* NbN [I4<sub>1</sub>md, #109]: LDA calculated minimum direct band gap 0.640 eV
* Ga2AlSb3 [I-4m2]: PBE calculated minimum direct band gap 0.408 eV
* CuPt-ordered InAlP<sub>2</sub> [R3m, #160], -3.6% biaxial strain parallel to (0001): HSE06@PBE calculated minimum direct band gap 2.257 eV; vs experiment: In0.5Al0.5P (zincblende random alloy, F-43m): smallest direct gap = 2.6 eV (film, low-temperature optical absorption)
* BiSbSe2Te, sheet, +0.75% biaxial strain in its plane: HSE06@PBE calculated minimum direct band gap 1.768 eV
* MgGeSn<sub>2</sub>O<sub>6</sub> [R3, #146]: PBE+U calculated minimum direct band gap 2.100 eV
* HfCl<sub>4</sub> [P2/c, #13], (001) biaxial strain, ε<sub>∥</sub> = +1.5%, ε<sub>⊥</sub> = 0: PBE0@PBE calculated minimum direct band gap 6.303 eV
* GeSe, isolated sheet: WC calculated minimum direct band gap 1.104 eV
* fluorite-type SnO<sub>2</sub>, in the ZrO<sub>2</sub> lattice: WC (remark: doubtful: the gap is so narrow that the bands may be crossed or inverted) calculated minimum direct band gap 1.416 eV; vs experiment: unstrained SnO2 (tetragonal, P42/mnm): band gap = 3.6 eV
* Bi<sub>2</sub>O<sub>2</sub>Se [R3m, #160]: HSE06@PBE calculated minimum direct band gap 1.728 eV
* LiZn2InSe4 [I-42m], at 0.5 GPa: LDA calculated minimum direct band gap 1.302 eV
* Li2TaSbO6 [R3]: PBE0@PBE calculated minimum direct band gap 5.600 eV
* YAgO<sub>2</sub> [P6<sub>3</sub>/mmc, #194], +3.6% biaxial strain parallel to (0001): optB88-vdW calculated minimum direct band gap 2.645 eV
* Ge<sub>5</sub>SiN<sub>8</sub> [I-4, #82], +2.4% biaxial strain parallel to (001): PBE0@PBE calculated minimum direct band gap 4.179 eV
* Ba2F3Cl [R3m], on the lattice of Sr2F3Cl: r2SCAN calculated minimum direct band gap 6.735 eV
* Ga3PSb2 [Imm2], -3.6% biaxial strain in the (010) plane, other dimensions held: WC calculated minimum direct band gap 0.385 eV
* rhombohedral CsGeCl3 [R3m]: GW (G₀W₀@PBE) calculated minimum direct band gap 3.762 eV
* RbBa<sub>2</sub>PCl<sub>2</sub> [P-6m2, #187]: PBE0 calculated minimum direct band gap 2.636 eV
* CePbAl<sub>2</sub>O<sub>6</sub> [R32, #155], (0001) biaxial strain, ε<sub>∥</sub> = -3.6%, ε<sub>⊥</sub> = 0: HSE06 (remark: doubtful: the step to a band edge, which was taken from another method's bands, may not hold here) calculated minimum direct band gap 1.111 eV
* LaLuTaNbO<sub>8</sub> [P2, #3]: WC calculated minimum direct band gap 3.708 eV
* CsSrI3 [P1]: PBE0@PBE calculated minimum direct band gap 5.537 eV
* Ca<sub>3</sub>Ga<sub>2</sub>O<sub>5</sub>Cl<sub>2</sub> [I4/mmm, #139], +2% uniaxial strain parallel to [110]: r²SCAN+rVV10 calculated minimum direct band gap 3.800 eV
* InGaAlAs<sub>3</sub> [Pmm2, #25]: PBE0 calculated minimum direct band gap 2.001 eV
* In<sub>2</sub>SeS [P3m1, #156]: GLLB-SC calculated minimum direct band gap 1.189 eV
* Sr<sub>2</sub>HfPbO<sub>6</sub> [I4/m, #87]: r²SCAN+rVV10 calculated minimum direct band gap 2.857 eV